Calculated properties

At the LDA level, hexagonal Hf4InC2Sb (space group P-6m2, No. 187) shows a mean atomic volume of 16.6 Å³ per atom.
According to r2SCAN, orthorhombic MgLaNO (space group Pca21, No. 29) has a mean atomic volume of 15.7 Å³ per atom.
At the r2SCAN level, antiperovskite Ba3SnO (at 2 GPa) shows a mean atomic volume of 31.2 Å³ per atom. Experiment gives Ba3SnO (Pm-3m) at ambient pressure a volume of 32.34 Å³/atom (diffraction).
At the PET-OMat-S (machine-learned potential) level, orthorhombic CaPb2Te2Se (space group Immm, No. 71) shows a mean atomic volume of 32.9 Å³ per atom.
At the r2SCAN level, tetragonal Ti5Cu3 (space group P4/mmm, No. 123) shows a mean atomic volume of 15.0 Å³ per atom.
At the PBEsol level, AlB2-type manganese diboride (remark: not the ground state) shows a mean atomic volume of 7.3 Å³ per atom. In experiments on it, the volume is 7.93 Å³/atom (diffraction).
According to PET-MAD-S 1.6 (machine-learned potential), tetragonal Sr2Pd4As3Sb (space group P-4m2, No. 115) has a mean atomic volume of 20.7 Å³ per atom.
According to r2SCAN, tetragonal Ni2AgCu2 (space group I4mm, No. 107) has a mean atomic volume of 12.3 Å³ per atom.
According to PET-OMAD-S (machine-learned potential), trigonal In2AlN2Sb (space group P3m1, No. 156) has a mean atomic volume of 18.4 Å³ per atom.
According to EAM (force field), Co5Ag3 (space group Pmm2) has a mean atomic volume of 13.6 Å³ per atom.
According to r2SCAN+SOC, tetragonal Ta2Si (ditantalum silicide) (space group I4/mcm, No. 140) has a mean atomic volume of 16.0 Å³ per atom.
At the PBEsol level, PdPtSi2 (space group Pmc21) shows a mean atomic volume of 14.7 Å³ per atom.